Simulation summary

[HSE06 hybrid DFT] In1 O8 Sc1 W2 (space group P-3m1), neutral O-site vacancy (V_O) (1-fold site), 36-atom supercell: calculated largest energy gap near the Fermi level = 2.975 eV, calculated ε(lowest unoccupied) − ε(highest occupied) = 2.975 eV
[HSE06 hybrid DFT] Ga2 In1 Sb3 (space group P3m1), Sn dopant on a Sb site (Sn_Sb) (site 3 of 6), 1 out of 18 (remark: doubtful: it includes the strain energy of another functional's geometry): substitution energy E_sub = 0.94 eV
[r2SCAN meta-GGA] Mn1 O6 Ti2 Zn1 (space group R3), neutral Zn on the Ti site (Zn_Ti) (site 2 of 2), 40-atom supercell: net magnetic moment of the simulation cell (spin only) = 18 μB, largest single-site spin moment (m_max) = 4.217 μB
[r2SCAN meta-GGA] SrCo4O8 (space group R-3m), neutral O vacancy (site 1 of 2), 26-atom cell: electronic density of states near the Fermi level (within about 0.4 eV) = 0.545 states/eV per atom, spin polarisation of the electronic states near the Fermi level = -51.20 %, net magnetic moment of the simulation cell (spin only) = 3.974 μB, largest single-site spin moment (m_max) = 0.495 μB
[rev-vdW-DF2] Cu4 Rh1 Sc1 (space group F-43m), Hf dopant on a Sc site (Hf_Sc), 1 out of 4 (remark: doubtful: it includes the strain energy of another functional's geometry): substitution energy E_sub = 0.01 eV
[LDA+U] Mn1 Te1 (space group I-4m2): largest single-site spin moment (m_max) = 4.435 μB; vs observed: Mn1 Te1 (NiAs type, P63/mmc): ordered moment = 5 μB (for Mn)
[DFT (PBEsol)] Al2 Np1 (space group Fd-3m): a-axis length = 7.656 Å; vs observed: a = 7.785 Å (X-ray diffraction)
[r2SCAN meta-GGA] Ir2Zn2B (space group P4/mbm), neutral Zn vacancy, 40-atom cell: electronic density of states near the Fermi level (within about 0.4 eV) = 0.316 states/eV per atom